Computed values

SrBiO3 (I4/m) by hybrid DFT (HSE06) => calculated bandgap 0.9 eV
KCuThS$_3$ (Cmcm) by DD-r2SCANH with spin-orbit coupling => calculated bandgap 3.5 eV; vs expt.: band gap = 2.95 eV (optical measurement)
Co$_3$ZnH (P4/mmm) by DFT (PBEsol) => calculated bandgap 0.0 eV
cotunnite-type CaCl2 (Pnma) by hybrid DFT (HSE06) => calculated bandgap 6.6 eV; vs expt.: CaCl2 (Pnnm): band gap = 10.5 eV (single crystal, XPS and quantum yield)